DFT results

When hexagonal Mo2Rb3Br9 in P63/mmc, hexagonal is calculated with r2SCAN+U+rVV10, the computed min. direct gap is 3.01 eV and the computed SOC-corrected band gap is 2.96 eV.
We ran hybrid DFT (HSE06) on orthorhombic AlCuSeS in I212121, orthorhombic and found that its HSE06 lattice thermal conductivity in the a direction at 300 K from the phonon BTE is 4.97 W/m-K, its bb component of the lattice thermal conductivity tensor at 300 K (BTE with HSE06 force constants) is 4.60 W/m-K, its lattice thermal cond. κ_latt ∥ c (T = 300 K, HSE06, Boltzmann eq.) is 5.06 W/m-K, its thermal-conductivity-weighted median phonon mean free path at 300 K from HSE06 BTE calculations is 142.7 nm, its isotropic average of κ_l at 300 K in the absence of isotopic disorder (HSE06 Boltzmann transport calculation) is 4.91 W/m-K and its 4-phonon scattering normalised by total scattering for heat-transporting modes at 300 K (phonon Boltzmann equation, HSE06 hybrid DFT) is 13.8 %.
When cubic Sn3Cd2O8 in P4332, cubic is calculated with DFT (r2SCAN), the shear modulus G is 31 GPa and the Young's modulus E is 85 GPa.
We ran DFT (r2SCAN) on orthorhombic Al2Ba3Ge3 in Cmcm, orthorhombic and found that its shear modulus G is 22 GPa and its Young's modulus E is 54 GPa.
When cubic RuSeS in P213, cubic is calculated with DFT (r2SCAN), the V/N is 16.3 Å³/atom.
We ran strained cells' levels (r2SCAN, without spin-orbit coupling) on rhombohedral SnSb2Te4 in R-3m, rhombohedral and found that its hole deformation potential is 6.4 eV.
We ran G₀W₀@r2SCAN on tetragonal GeTe2 in I-42d, tetragonal and found that its computed G0W0 direct quasiparticle gap is 1.72 eV.
When the hexagonal Pd2GdCaAs2 (11-28) surface in P63/mmc, hexagonal is calculated with DFT (r2SCAN), the surface energy per unit area is 1.04 J m⁻².
When orthorhombic CdSr3Li in Cmcm, orthorhombic is calculated with r2SCAN+rVV10, the width of the hyperbolic energy window is 0.00 eV, the chroma C* is 16, the CIE 1976 lightness (L*) is 79, the redness (a*) is 8, the b* is 13 and the lowest plasma energy ħω_p over all polarisations is 2.81 eV.
When cubic Ni3Zr3Sb4 in I-43d, cubic is calculated with DFT (r2SCAN), the shear modulus G is 69 GPa and the Young's modulus E is 176 GPa.
We ran DFT (r2SCAN) on monoclinic HgAg2SiSe2S2 in C2, monoclinic and found that its r2SCAN high-frequency relative permittivity is 7.65.
As measured, LiGe2N3 (Cmc21) has a band gap of 4.16 eV. We ran HSE06 with spin-orbit coupling on orthorhombic LiGe2N3 in Cmc21, orthorhombic and found that its HSE06 spin-splitting energy ΔE at the CBM is 0.000 meV, its HSE06 band gap including spin-orbit coupling is 4.16 eV, its uniaxial share of the spin texture around the valence band maximum, calculated with HSE06 is 94 %, its HSE06 spin splitting at the valence band maximum is 3 meV, its linear spin-splitting coefficient at the valence band maximum (HSE06) is 0.06 eV Å and its linear spin-splitting coefficient at the conduction band minimum (HSE06) is 0.01 eV Å.
We ran hybrid DFT (HSE06) on orthorhombic BiSbTe in Pnma, orthorhombic and found that its computed min. direct gap is 0.26 eV, its D_calc is 7.55 g cm⁻³ and its ΔE vs. competing phases is 64 meV atom⁻¹.
We ran DFT (r2SCAN) on hexagonal CdCuPr in P-62m, hexagonal (remark: 4f moments left out) and found that its magnetization M is 0.00 μB/atom.
When triclinic SrCaMnP2O8 in P-1, triclinic is calculated with r2SCAN+U, the magnetization M is 0.00 μB/atom.
As measured, AuSn (P63/mmc) has a Young's modulus of 71 GPa (δ, bulk specimen, resonance). We ran DFT (r2SCAN) on delta-AuSn in P63/mmc and found that its shear modulus G is 23 GPa and its Young's modulus E is 64 GPa.